We ran GGA-PBEsol on MgCdO2 (R-3m) (+2.4% biaxial strain in the (0001) plane) and found that its calculated bandgap is 1.21 eV.

When MgCd2Se3 (Cmc21) is calculated with HISS, the calculated bandgap is 2.67 eV.

When Na₂TeSOF₄ (Cm, #8) is calculated with HSE06, the calculated bandgap is 3.29 eV.

When unstrained InSe (P-6m2) is measured, the band gap is 1.31 eV (4 K, near-band-edge photoluminescence peak). When epsilon-InSe (-1% strain applied along the [0001] axis) is calculated with HSE06+D3, the calculated bandgap is 1.13 eV.

We ran HSE06 on AlVO₄ (F4̄3m, #216) (3 GPa) and found that its calculated bandgap is 5.14 eV.

We ran sX-LDA on YSc₂InN₄ (Cmmm, #65) (+0.5% biaxial strain parallel to (001)) and found that its calculated bandgap is 1.54 eV.

As measured, IrO2 (P42/mnm) has a band gap of 0 eV (rutile, metallic, no gap). When rutile-type IrO₂ is calculated with HSEsol+SOC, the calculated bandgap is 0.00 eV.

When LiCa₂PSe (P4/mmm, #123) (-3% biaxial strain parallel to (001)) is calculated with GW (G0W0@r2SCAN), the calculated bandgap is 2.61 eV.

When WV₂S₆ (R3̄, #148) is calculated with HSE06, the calculated bandgap is 0.00 eV.

When BaCu₃O₄ (Cmmm, #65) (+1.5% strain applied along the [001] axis) is calculated with BEEF-vdW, the calculated bandgap is 0.00 eV.

Measurements on SnSSe (alloy, P-3m1) find a band gap of 1.59 eV (nanostructure, diffuse reflectance). When SnSSe (Pmn2₁, #31) is calculated with HSE06+D3(BJ), the calculated bandgap is 1.42 eV.

When CdHgSb₄S₈ (C2/m, #12) is calculated with GW (G0W0@r2SCAN), the calculated bandgap is 1.50 eV.

We ran r²SCAN on Fr₂CaZnI₆ (P3̄m1, #164) and found that its calculated bandgap is 2.56 eV.

When Cu2Hg2In2Te3S3 (P1) is calculated with PBEsol+D3(BJ), the calculated bandgap is 0.00 eV.

Experiment gives unstrained CuGaS2 (chalcopyrite, I-42d) a band gap of 2.4 eV (300 K). When chalcopyrite CuGaS₂ (+1.5% biaxial strain parallel to (001)) is calculated with evGW0@PBEsol, the calculated bandgap is 1.80 eV.

When ZnGeSe₃ (R3̄, #148) is calculated with HSE06, the calculated bandgap is 0.70 eV.

Experiment gives unstrained Hf3N4 (cubic (c-Hf3N4), I-43d) a band gap of 1.8 eV. When cubic Hf₃N₄ (I4̄3d, #220) (-3% strain applied along the [110] axis) is calculated with GW (G0W0@r2SCAN), the calculated bandgap is 1.55 eV.

When unstrained Bi2S3 (Pnma) is measured, the band gap is 1.3 eV (direct). We ran HSE06+D3(BJ) on bismuthinite (Bi₂S₃) (Pnma, #62) (-0.75% biaxial strain parallel to (100)) and found that its calculated bandgap is 1.85 eV.

We ran vdW-DF3-opt2 on MgNaAgSnS4 (I-4) and found that its calculated bandgap is 1.29 eV.

When Ca₂AgZn (P4/mmm, #123) is calculated with MS0, the calculated bandgap is 0.00 eV.

When InSbS4 (P2/m) is calculated with r2SCAN0, the calculated bandgap is 2.09 eV.

Experiment gives unstrained Pt0.5Ni0.5 (alloy, disordered fcc, Fm-3m) a band gap of 0 eV (a metal, no gap). We ran r2SCAN+rVV10 on PtNi (R3̄m, #166) ((112̄0) biaxial strain, ε∥ = +1%, ε⊥ = 0) and found that its calculated bandgap is 0.00 eV.

When Sc2Se3 (Fddd) is measured, the band gap is 2.13 eV. We ran vdW-DF3-opt1 on Sc₂Se₃ (Pnma, #62) (remark: doubtful: the gap is so narrow that the bands may be crossed or inverted) and found that its calculated bandgap is 0.13 eV.

We ran HSE12s on Nb4Mo (P-1) and found that its calculated bandgap is 0.00 eV.